Calculated properties

[LDA] ScRbO₂ in R3̄m: cell length a = 3.194 Å, c lattice constant = 18.80 Å, density = 4.871 g/cm3, mean NN distance = 2.290 Å, shortest interatomic distance = 2.129 Å [measured: a = 3.25, c = 19.2 Å (powder, X-ray diffraction)]